First-principles data

Task: estimate the PBEsol0 result for RbLiPb2Cl6 in P4/mmm (external pressure of 3 GPa).
Answer: calculated band gap 3.3 eV

Task: estimate the PW91 result for PbSnO2 in R3m.
Answer: calculated band gap 1.1 eV

Task: estimate the r2SCAN result for HfV2N3 in I4/mmm.
Answer: calculated band gap 0.0 eV

Q: What does r2SCAN give for CrTiCAs in R3m?
A: The calculated band gap is 0.0 eV.

Task: estimate the r2SCAN result for Pb3SnTi2O9 in P4/mmm.
Answer: calculated band gap 2.1 eV

Task: estimate the PBE+D3(BJ) result for SnSiO4 in P2 (+0.8% isotropic strain within the (100) plane).
Answer: calculated band gap 2.1 eV

Q: What does PBEsol give for MoMn in Cmmm (-1% uniaxial strain along [100])?
A: The calculated band gap is 0.0 eV.

Task: estimate the HSE06@PBE result for BP in F-43m (on the lattice of BAs).
Answer: calculated band gap 2.2 eV
Experiment gives unstrained BP (zincblende, F-43m) a band gap of 2.1 eV (300 K).

Q: What does r2SCAN give for ScIn3N4 in P3m1?
A: The calculated band gap is 0.9 eV.

Q: What does HSE06 give for HgSn4S2Te3 in I4mm (external pressure of 1 GPa)?
A: The calculated band gap is 0.0 eV.

Q: What does r2SCAN give for SnSi5N8 in Pm?
A: The calculated band gap is 3.6 eV.

Task: estimate the GW (G0W0 from PBEsol) result for rutile MgF2 in P4_2/mnm (external pressure of 10 GPa).
Answer: calculated band gap 12.1 eV
When MgF2 (P42/mnm) at ambient pressure is measured, the band gap is 12.4 eV (reflectance).

Q: What does HSE06 give for Ru4GeSi3 in R3 (-1.5% isotropic strain within the (0001) plane) (remark: doubtful)?
A: The calculated band gap is 0.6 eV.

Task: estimate the PBEsol result for NaLaS2 in R-3m.
Answer: calculated band gap 2.5 eV

Q: What does HSEsol give for FeAs2S4 in Pnma (at 3 GPa) (remark: doubtful)?
A: The calculated band gap is 1.7 eV.

Q: What does HSE06@PBE give for CdGaS2Cl in P2/m?
A: The calculated band gap is 1.5 eV.

Task: estimate the PBE result for ScBiAl2O6 in R3 (+0.8% [1-100] uniaxial strain).
Answer: calculated band gap 3.0 eV

Task: estimate the GW (G0W0 from PBE) result for Nowotny–Juza LiZnN (+0.8% isotropic strain within the (110) plane).
Answer: calculated band gap 1.3 eV
When unstrained LiZnN (F-43m) is measured, the band gap is 1.98 eV (photoacoustic spectroscopy).

Q: What does HSE06@PBE give for LiBaF3 in Pm-3m?
A: The calculated band gap is 8.8 eV.
In the lab, LiBaF3 (Pm-3m) shows a band gap of 9.8 eV.

Task: estimate the HSE06@PBE result for GeSi3 in C2/m.
Answer: calculated band gap 1.1 eV

Q: What does RPBE give for MnFe2CoNi8 in C2/m (+2% uniaxial strain along [100], other dimensions held)?
A: The calculated band gap is 0.0 eV.

Task: estimate the HSE06@PBE result for Ga2AlP3 in P3m1.
Answer: calculated band gap 2.2 eV

Task: estimate the LDA result for WS2 in P63/mmc.
Answer: calculated band gap 0.8 eV
In the lab, it shows a band gap of 1.4 eV (layered van der Waals crystal, 300 K, ionic liquid-gated ambipolar transistor transfer curves).

Task: estimate the PBE0@PBE result for a 2D form of CdTeMoO6 (uniaxial ΔL/L0 = -3% along the in-plane direction orthogonal to a shortest lattice vector).
Answer: calculated band gap 5.3 eV

Task: estimate the r2SCAN+rVV10 result for W4Se5Te3 in P3m1 (-0.5% [1-100] uniaxial strain).
Answer: calculated band gap 0.7 eV

Task: estimate the PBE result for Na2TaNbO6 in P4/mmm ([001], [100] shear strain component = +1.12%).
Answer: calculated band gap 1.5 eV

Q: What does PBEsol give for Ga5AlP4As2 in Cm (ε_biax = -4.5% in the (100) plane, all other strains zero)?
A: The calculated band gap is 0.9 eV.

Q: What does HSE06@PBE give for SnGe2SiO8 in Cmmm (-1% [100] uniaxial strain)?
A: The calculated band gap is 3.7 eV.

Q: What does rSCAN give for Y2GeSiO7 in Cm (+1.5% [001] uniaxial strain)?
A: The calculated band gap is 5.1 eV.

Q: What does r2SCAN give for Ge3N4 in I-43d?
A: The calculated band gap is 2.4 eV.

Q: What does r2SCAN give for LiZnSb in P4/nmm (+0.5% biaxial strain in the (100) plane)?
A: The calculated band gap is 0.0 eV.

Task: estimate the GW (G0W0 from PBE) result for GeSi2O6 in C2 (+1.5% isotropic strain within the (010) plane).
Answer: calculated band gap 7.4 eV